{"formula": "MnPtCu2", "sg": "P4/mmm", "case": "at 5 GPa", "xc": "PBEsol", "unit-cell parameter a [Å]": 3.704, "lattice parameter c [Å]": 3.671, "volumetric mass density [g/cm^3]": 12.44, "average nearest-neighbour interatomic distance [Å]": 2.607, "minimum distance from Mn to its nearest neighbors [Å]": 2.607, "largest Mn–ligand distance in the first coordination shell [Å]": 2.619}
{"formula": "Pt4Cu2InGa", "sg": "I4/mmm", "xc": "PBEsol", "formation energy from the elements [eV/atom]": -0.42}
{"formula": "Mn7Sn", "sg": "I4/mmm", "xc": "PBEsol", "remark": "not the ground state; doubtful", "elastic stiffness constant C13 [GPa]": 136.0, "elastic stiffness constant C33 [GPa]": 244.9, "elastic stiffness constant C44 [GPa]": 132.0, "maximum spin magnetic moment on a single atom [μ_B]": 2.297, "Poisson's ratio from the Hill-averaged bulk and shear moduli": 0.270, "longitudinal sound velocity vl (polycrystalline) [km s⁻¹]": 5.788}
{"formula": "CuAgIrBr6", "sg": "R3", "case": "(0001) in-plane biaxial strain of +2.4%, no out-of-plane cell relaxation", "xc": "rVV10", "density of states within about 0.2 eV of the Fermi energy [states/eV per atom]": 0.913, "ΔE vs. the undeformed cell [meV/atom]": 7.866, "average of the two in-plane principal stresses (tension taken as positive) [GPa]": 1.922}
{"formula": "Co3Ni5", "sg": "Pmm2", "xc": "WC", "density of states within about 0.2 eV of the Fermi energy [states/eV per atom]": 1.252, "near-EF spin polarization [%]": -75.15, "maximum spin magnetic moment on a single atom [μ_B]": 1.701}
{"formula": "demicheleite-(Cl) (bismuth thiochloride)", "xc": "r²SCAN+D4", "cell volume per atom [Å3/atom]": 26.0, "experimental value": "volume = 25.33 Å³/atom (diffraction)"}
{"formula": "Hf2TiTe6", "sg": "C2/m", "case": "-2% biaxial strain in the (100) plane", "xc": "SOGGA", "density of states within about 0.2 eV of the Fermi energy [states/eV per atom]": 0.357}
{"formula": "FePd6Sb", "sg": "P4/mmm", "xc": "LDA", "calculated E_gap [eV]": 0.00}
{"formula": "ScRhNiSn", "sg": "I-4m2", "case": "on the lattice of ScRhPtSn", "xc": "LDA (VWN)", "avg. Fermi velocity vF [10⁵ m/s]": 2.020, "maximum spin magnetic moment on a single atom [μ_B]": 0.000}
{"formula": "BaCu2O3", "sg": "Cmmm", "xc": "vdW-DF-C09", "density of states within about 0.2 eV of the Fermi energy [states/eV per atom]": 0.299}
{"formula": "Y2Hf2Ir3", "sg": "R-3m", "xc": "r²SCAN", "formation energy from the elements [eV/atom]": -1.02}
{"formula": "Fe3Cu", "sg": "P63/mmc", "xc": "HSE06", "remark": "doubtful: it includes the strain energy of another functional's geometry", "formation energy from the elements [eV/atom]": 0.32}
{"formula": "Cd3SbCl3", "sg": "Pm-3m", "case": "on the lattice of Cd3SbBr3", "xc": "WC", "density of states within about 0.2 eV of the Fermi energy [states/eV per atom]": 0.131}
{"formula": "Rb5CuO2Te", "sg": "P4/mmm", "xc": "r²SCAN", "formation energy from the elements [eV/atom]": -1.20}
{"formula": "NbWCu2Al4", "sg": "C2", "xc": "HSE06", "remark": "doubtful: it includes the strain energy of another functional's geometry", "formation energy from the elements [eV/atom]": -0.10}
{"formula": "Cd4MgZnSe4Te2", "sg": "Pmm2", "case": "at 3 GPa", "xc": "HSE06", "calculated E_gap [eV]": 1.71}
{"formula": "Cu2HgIn2Se5", "sg": "Cm", "xc": "PBEsol", "remark": "without LO-TO splitting", "maximum zone-center phonon frequency (no LO-TO splitting) [cm-1]": 220}
{"formula": "Ti4CdAg", "sg": "Pmmn", "xc": "GAM", "density of states within about 0.4 eV of the Fermi energy [states/eV per atom]": 0.861}
{"formula": "La2Hf2O5Se2", "sg": "I4/mmm", "xc": "B3PW91", "calculated direct gap Eg,dir [eV]": 3.243, "median optical transition energy [eV]": 8.064}
{"formula": "monoclinic Cu2SiS3", "case": "at 5 GPa", "xc": "PBEsol", "cell volume per atom [Å3/atom]": 16.3}
{"formula": "hexagonal cadmium(II) selenide", "case": "uniaxial strain ε = +1.2% along [1-100]", "xc": "r²SCAN", "hole effective mass (harmonic mean over directions) [m_e]": 0.285, "ΔE vs. the undeformed cell [meV/atom]": 0.549, "axial stress under uniaxial loading (tensile positive) [GPa]": 0.515, "experimental value": "unstrained CdSe (P63mc): hole mass = 0.6 m_e (density-of-states)"}
{"formula": "TiS2Br2", "sg": "C2/m", "xc": "PET-OMAD-S+D3(BJ) (machine-learned potential)", "formation energy from the elements [eV/atom]": -1.22}
{"formula": "Zr2VAl3", "sg": "R-3m", "case": "non-spin-polarized", "xc": "PBEsol", "cell volume per atom [Å3/atom]": 17.3}
{"formula": "Cu4BeZnGe2Se6Te2", "sg": "Pm", "case": "biaxially strained by -1.6% in the (001) plane", "xc": "BEEF-vdW", "ΔE vs. the undeformed cell [meV/atom]": 4.272, "average of the two in-plane principal stresses (tension taken as positive) [GPa]": -1.794}